Computed values

tetragonal Rb2ZrCl4Br2 (space group I4/m) by SCAN0 → calculated largest gap near E_F 5.467 eV, calculated energy separation between the highest filled and lowest empty states 5.467 eV; vs measured: Rb2ZrCl4Br2 (alloy, Fm-3m): optical gap = 3.78 eV (optical band gap)